Compound, Space group, Case, Method, Remark, Result, measured
Cd4ZnS3Se2, Cm, "Cl substituting for S (site 1 of 3), 1 in 9", r²SCAN, -, lattice parameter a 7.248 angstrom; cell parameter along the b axis 4.186 angstrom; unit cell dimension c 17.39 angstrom; average bond length at the dopant site (4 nearest neighbors) 2.788 angstrom; change in average atomic volume 2.182 %, -
orthorhombic rubidium aluminate (RbAlO2), "Pna21, #33", "(010) surface, 11.9 Å film", GGA-PBEsol, -, CBM depth below vacuum 1.82 eV, -
cubic scandium(III) nitride(001) surface, -, 18.0 Å film, PET-OMat-S (machine-learned potential), -, surface energy 1.16 J m⁻², -
trigonal AsGa2P(11-20) surface, "P3m1, #156", 5.9 Å film, DFT-LDA, -, calculated smallest valence-to-conduction band gap at the same k-point 1.309 eV, "GaP0.5As0.5 (alloy, F-43m): smallest direct gap = 2.04 eV (polycrystal, 1e+17 carriers per cm³, 300 K, electroreflectance)"
rhombohedral Hg4ZnSe5 (mercury zinc selenide), "R3m, #160", "(11-20) surface, 4.4 Å film", GGA-PBE, -, nearest-neighbor distance averaged over all atoms 2.556 angstrom; extent of the slab's atomic coordinates along the surface normal 2.710 angstrom; shortest interatomic distance d_min 2.401 angstrom, -
monoclinic GeO4Si, "P21, #4", -, DFT-LDA, doubtful: it includes the strain energy of another functional's geometry, enthalpy of formation -2.47 eV/atom, -
rhombohedral Li2TaNbO6 (lithium tantalum niobium oxide), "R3, #146", -, GGA-PBE, -, ε(0) 41.0, -
monoclinic C2N2VZr3, "C2/m, #12", -, GGA-PBE, -, volume per atom 11.6 Å3/atom, -
hexagonal niobium disilicide(0001) surface, -, 6.6 Å film, GGA-PBEsol, -, surface energy 2.51 J m⁻², -
trigonal Mg3Zn5O8 (magnesium zinc oxide), "P3m1, #156", -, PBE+D3(BJ), -, calculated maximum bandgap in the neighbourhood of the Fermi energy 1.276 eV; calculated energy separation between the highest filled and lowest empty states 1.276 eV, -
NaTaN2, R-3m, "(11-20) surface, 4.7 Å film", HSE06@PBE, -, ionisation energy 4.32 eV, -
W3GeSi5, Fmm2, -, GGA-PBE, doubtful: it includes the strain energy of another functional's geometry, enthalpy of formation -0.24 eV/atom, -
orthorhombic GeNiPtSi(100) surface, "Pmn21, #31", 7.0 Å film, PW91, doubtful: it includes the strain energy of another functional's geometry, surface energy 1.33 J m⁻², -
zinc-blende gallium bismide, -, "neutral Cu_i, 32-atom cell", GGA-PBE, -, density of electronic states g(E) within roughly 0.4 eV on either side of the Fermi level 0.154 states/eV per atom, -
β-Si3N4, P63/m, -, GGA-PBE, -, calculated smallest valence-to-conduction band gap at the same k-point 4.448 eV, "Si3N4 (cubic spinel, Fd-3m): band gap = 4.8 eV (powder, soft X-ray absorption and emission spectroscopy)"
low cristobalite (silicon(IV) oxide), -, -, HSE06@PBE, -, calculated VBM–CBM gap 7.43 eV, SiO2 (phase not stated): band gap = 9.0 eV (300 K)